Computed values

We ran r2SCAN+rVV10 on Ca2AsI (R-3m) and found that its maximum eigenvalue of the hole effective-mass tensor is 2.456 m_e, its splitting between the top two valence bands at the VBM is 0.00 eV and its electron DOS effective mass m*_DOS (limited) is 1.11 m_e.
When Ga4Al2O9 (C2/m) is calculated with DFT (r2SCAN), the maximum eigenvalue of the hole effective-mass tensor is 11.2 m_e, the splitting between the top two valence bands at the VBM is 0.12 eV, the closest approach in energy of the next band to the lowest conduction band in the vicinity of the CBM is 0.95 eV and the closest approach in energy of the top valence band to the next lower band around the VBM is 0.01 eV.
We ran DFT (r2SCAN) on orthorhombic LiCaSb (Pnma) and found that its maximum eigenvalue of the hole effective-mass tensor is 0.70 m_e, its splitting between the top two valence bands at the VBM is 0.19 eV, its closest approach in energy of the next band to the lowest conduction band in the vicinity of the CBM is 0.00 eV, its closest approach in energy of the top valence band to the next lower band around the VBM is 0.11 eV and its average effective mass of the heavier carrier is 0.50 m_e.
We ran DFT (r2SCAN) on rhombohedral In3O3(BO3) (R3) (remark: or more) and found that its maximum eigenvalue of the hole effective-mass tensor is 50 m_e.
We ran DFT (PBE) on monoclinic KSbS2 (C2/c) and found that its maximum eigenvalue of the hole effective-mass tensor is 2.34 m_e, its DOS effective mass m_d* for holes is 1.36 m_e, its splitting between the top two valence bands at the VBM is 0.52 eV, its closest approach in energy of the top valence band to the next lower band around the VBM is 0.45 eV and its heaviest directional mass among electrons and holes is 4.08 m_e.
When rhombohedral PtSnS (R3) is calculated with r2SCAN+rVV10, the maximum eigenvalue of the hole effective-mass tensor is 0.47 m_e, the splitting between the top two valence bands at the VBM is 0.67 eV, the closest approach in energy of the next band to the lowest conduction band in the vicinity of the CBM is 0.00 eV, the closest approach in energy of the top valence band to the next lower band around the VBM is 0.31 eV, the splitting between the spin-up and spin-down conduction band minima is 0.00 eV and the abs(E_v↑ − E_v↓) is 0.00 eV.
We ran r2SCAN+rVV10 on KCaI3 (R3c) and found that its maximum eigenvalue of the hole effective-mass tensor is 2.81 m_e, its splitting between the top two valence bands at the VBM is 0.17 eV, its closest approach in energy of the next band to the lowest conduction band in the vicinity of the CBM is 0.04 eV, its closest approach in energy of the top valence band to the next lower band around the VBM is 0.05 eV, its splitting between the spin-up and spin-down conduction band minima is 0.00 eV and its abs(E_v↑ − E_v↓) is 0.00 eV.
When trigonal Ge2HI (P3m1) is calculated with r2SCAN+rVV10, the maximum eigenvalue of the hole effective-mass tensor is 2.54 m_e, the splitting between the top two valence bands at the VBM is 0.00 eV, the closest approach in energy of the next band to the lowest conduction band in the vicinity of the CBM is 2.18 eV, the closest approach in energy of the top valence band to the next lower band around the VBM is 0.00 eV, the splitting between the spin-up and spin-down conduction band minima is 0.00 eV and the abs(E_v↑ − E_v↓) is 0.00 eV.
When chalcopyrite-type CuFeSe2 is calculated with r2SCAN+rVV10, the maximum eigenvalue of the hole effective-mass tensor is 1.32 m_e, the splitting between the top two valence bands at the VBM is 0.09 eV, the closest approach in energy of the next band to the lowest conduction band in the vicinity of the CBM is 0.06 eV and the closest approach in energy of the top valence band to the next lower band around the VBM is 0.01 eV.
We ran DFT (r2SCAN) on orthorhombic NaTaS3 (Pnma) and found that its maximum eigenvalue of the hole effective-mass tensor is 0.59 m_e, its splitting between the top two valence bands at the VBM is 0.04 eV, its closest approach in energy of the next band to the lowest conduction band in the vicinity of the CBM is 0.00 eV, its closest approach in energy of the top valence band to the next lower band around the VBM is 0.00 eV, its splitting between the spin-up and spin-down conduction band minima is 0.00 eV and its abs(E_v↑ − E_v↓) is 0.00 eV.
When orthorhombic BaSrPb (Pnma) is calculated with r2SCAN+rVV10, the maximum eigenvalue of the hole effective-mass tensor is 1.66 m_e, the splitting between the top two valence bands at the VBM is 0.19 eV, the closest approach in energy of the next band to the lowest conduction band in the vicinity of the CBM is 0.39 eV, the closest approach in energy of the top valence band to the next lower band around the VBM is 0.12 eV, the average effective mass of the heavier carrier is 0.26 m_e and the contrast between the preferred directions of electrons and holes is 1.5.
We ran DFT (r2SCAN) on tetragonal Ba4Hf3PoO12 (I4/m) and found that its maximum eigenvalue of the hole effective-mass tensor is 5.77 m_e, its DOS effective mass m_d* for holes is 1.99 m_e, its splitting between the top two valence bands at the VBM is 1.55 eV, its closest approach in energy of the top valence band to the next lower band around the VBM is 1.35 eV and its abs(E_v↑ − E_v↓) is 0.00 eV.
When Pb2SiSe4 (P2/c) is calculated with DFT (r2SCAN) (remark: or more), the maximum eigenvalue of the hole effective-mass tensor is 50 m_e.
When rhombohedral AgInP2Se6 (R3) is calculated with DFT (r2SCAN), the maximum eigenvalue of the hole effective-mass tensor is 9.36 m_e, the splitting between the top two valence bands at the VBM is 0.35 eV, the closest approach in energy of the next band to the lowest conduction band in the vicinity of the CBM is 0.96 eV, the closest approach in energy of the top valence band to the next lower band around the VBM is 0.03 eV and the r2SCAN hole effective mass averaged in the layer plane is 1.31 m_e.
We ran DFT (r2SCAN) on γ-TeO2 (P212121) and found that its maximum eigenvalue of the hole effective-mass tensor is 6.96 m_e, its splitting between the top two valence bands at the VBM is 0.52 eV, its closest approach in energy of the next band to the lowest conduction band in the vicinity of the CBM is 0.24 eV, its closest approach in energy of the top valence band to the next lower band around the VBM is 0.21 eV, its splitting between the spin-up and spin-down conduction band minima is 0.00 eV and its abs(E_v↑ − E_v↓) is 0.00 eV.
When δ-GaSe (P63mc) is calculated with r2SCAN+rVV10, the maximum eigenvalue of the hole effective-mass tensor is 1.59 m_e, the splitting between the top two valence bands at the VBM is 0.79 eV, the closest approach in energy of the next band to the lowest conduction band in the vicinity of the CBM is 0.01 eV, the closest approach in energy of the top valence band to the next lower band around the VBM is 0.35 eV and the electron effective mass averaged in the layer plane is 0.28 m_e. Measurements on GaSe (P63mc) find a hole mass of 1.17 m_e (film, 3 layers, in the basal plane, room-temperature ARPES).
We ran DFT (r2SCAN) on cubic La2MgGeO6 (Fm-3m) and found that its maximum eigenvalue of the hole effective-mass tensor is 1.72 m_e, its splitting between the top two valence bands at the VBM is 0.00 eV, its closest approach in energy of the next band to the lowest conduction band in the vicinity of the CBM is 0.00 eV and its closest approach in energy of the top valence band to the next lower band around the VBM is 0.00 eV.
When trigonal Ba3SeS2 (P-3m1) is calculated with DFT (r2SCAN), the maximum eigenvalue of the hole effective-mass tensor is 1.23 m_e, the splitting between the top two valence bands at the VBM is 0.00 eV, the smallest direct gap between the first and second conduction bands near the band edge is 1.37 eV and the closest approach in energy of the top valence band to the next lower band around the VBM is 0.00 eV.
When monoclinic LiSbS2 (C2/c) is calculated with r2SCAN+rVV10, the maximum eigenvalue of the hole effective-mass tensor is 0.61 m_e, the splitting between the top two valence bands at the VBM is 1.07 eV, the closest approach in energy of the next band to the lowest conduction band in the vicinity of the CBM is 0.00 eV, the closest approach in energy of the top valence band to the next lower band around the VBM is 0.99 eV and the heaviest directional mass among electrons and holes is 1.95 m_e.
We ran r2SCAN+rVV10 on RhPS (P213) and found that its maximum eigenvalue of the hole effective-mass tensor is 0.45 m_e, its splitting between the top two valence bands at the VBM is 0.28 eV, its closest approach in energy of the next band to the lowest conduction band in the vicinity of the CBM is 0.12 eV, its closest approach in energy of the top valence band to the next lower band around the VBM is 0.00 eV and its average effective mass of the heavier carrier is 1.54 m_e.
When Rb2AgPdCl5 (P4/mmm) is calculated with DFT (r2SCAN), the maximum eigenvalue of the hole effective-mass tensor is 0.675 m_e, the splitting between the top two valence bands at the VBM is 0.82 eV, the heaviest directional mass among electrons and holes is 0.68 m_e and the heavier of the conduction- and valence-band DOS masses is 0.98 m_e.
When monoclinic Tl2CdZrS4 (C2/c) is calculated with DFT (r2SCAN), the maximum eigenvalue of the hole effective-mass tensor is 0.80 m_e, the splitting between the top two valence bands at the VBM is 0.85 eV, the closest approach in energy of the next band to the lowest conduction band in the vicinity of the CBM is 0.30 eV, the closest approach in energy of the top valence band to the next lower band around the VBM is 0.65 eV and the average effective mass of the heavier carrier is 0.59 m_e.
When rhombohedral ordered Mg0.5Hg0.5O (R-3m) is calculated with r2SCAN+rVV10, the maximum eigenvalue of the hole effective-mass tensor is 2.78 m_e, the splitting between the top two valence bands at the VBM is 0.00 eV, the closest approach in energy of the next band to the lowest conduction band in the vicinity of the CBM is 2.86 eV, the closest approach in energy of the top valence band to the next lower band around the VBM is 0.00 eV, the splitting between the spin-up and spin-down conduction band minima is 0.00 eV and the abs(E_v↑ − E_v↓) is 0.00 eV.
When rhombohedral LiMnP (R-3m) is calculated with DFT (r2SCAN), the maximum eigenvalue of the hole effective-mass tensor is 3.47 m_e, the splitting between the top two valence bands at the VBM is 0.15 eV, the closest approach in energy of the next band to the lowest conduction band in the vicinity of the CBM is 0.34 eV and the closest approach in energy of the top valence band to the next lower band around the VBM is 0.00 eV.
When monoclinic Y(OH)2Br (P21/m) is calculated with DFT (r2SCAN), the maximum eigenvalue of the hole effective-mass tensor is 8.44 m_e, the splitting between the top two valence bands at the VBM is 0.15 eV, the closest approach in energy of the next band to the lowest conduction band in the vicinity of the CBM is 0.70 eV, the closest approach in energy of the top valence band to the next lower band around the VBM is 0.08 eV, the r2SCAN-calculated electron mass m*_e in the lightest direction of the layer plane is 1.14 m_e and the in-plane electron effective mass anisotropy m*_max/m*_min (r2SCAN) is 1.7.
We ran DFT (r2SCAN) on orthorhombic SrB4O7 (Pmn21) and found that its maximum eigenvalue of the hole effective-mass tensor is 11.62 m_e, its splitting between the top two valence bands at the VBM is 0.10 eV, its closest approach in energy of the next band to the lowest conduction band in the vicinity of the CBM is 0.27 eV, its closest approach in energy of the top valence band to the next lower band around the VBM is 0.00 eV, its splitting between the spin-up and spin-down conduction band minima is 0.00 eV and its abs(E_v↑ − E_v↓) is 0.00 eV.
We ran DFT (r2SCAN) on orthorhombic LiTlO (Pmmn) and found that its maximum eigenvalue of the hole effective-mass tensor is 10.83 m_e, its splitting between the top two valence bands at the VBM is 0.81 eV, its closest approach in energy of the next band to the lowest conduction band in the vicinity of the CBM is 0.30 eV, its closest approach in energy of the top valence band to the next lower band around the VBM is 0.70 eV and its r2SCAN hole effective mass averaged in the layer plane is 4.42 m_e.
We ran r2SCAN+rVV10 on double perovskite Cs2BiInBr6 (Fm-3m) and found that its maximum eigenvalue of the hole effective-mass tensor is 0.06 m_e, its splitting between the top two valence bands at the VBM is 3.00 eV, its closest approach in energy of the next band to the lowest conduction band in the vicinity of the CBM is 0.00 eV, its closest approach in energy of the top valence band to the next lower band around the VBM is 2.95 eV and its average effective mass of the heavier carrier is 0.29 m_e.
When orthorhombic KCaICl2 (Cmcm) is calculated with r2SCAN+rVV10 (remark: or more), the maximum eigenvalue of the hole effective-mass tensor is 50 m_e.
When rhombohedral K2Sn2O3 is calculated with r2SCAN+rVV10, the maximum eigenvalue of the hole effective-mass tensor is 0.41 m_e, the splitting between the top two valence bands at the VBM is 2.28 eV, the closest approach in energy of the next band to the lowest conduction band in the vicinity of the CBM is 0.00 eV, the closest approach in energy of the top valence band to the next lower band around the VBM is 2.18 eV and the average effective mass of the heavier carrier is 0.46 m_e.
We ran DFT (r2SCAN) on rhombohedral CaSnO3 (R3c) and found that its maximum eigenvalue of the hole effective-mass tensor is 3.27 m_e, its splitting between the top two valence bands at the VBM is 0.36 eV, its closest approach in energy of the next band to the lowest conduction band in the vicinity of the CBM is 3.36 eV and its closest approach in energy of the top valence band to the next lower band around the VBM is 0.24 eV.
We ran DFT (r2SCAN) on orthorhombic RbAgCl2 (Cmcm) and found that its maximum eigenvalue of the hole effective-mass tensor is 6.834 m_e, its splitting between the top two valence bands at the VBM is 0.20 eV, its heaviest directional mass among electrons and holes is 6.83 m_e and its heavier of the conduction- and valence-band DOS masses is 2.98 m_e.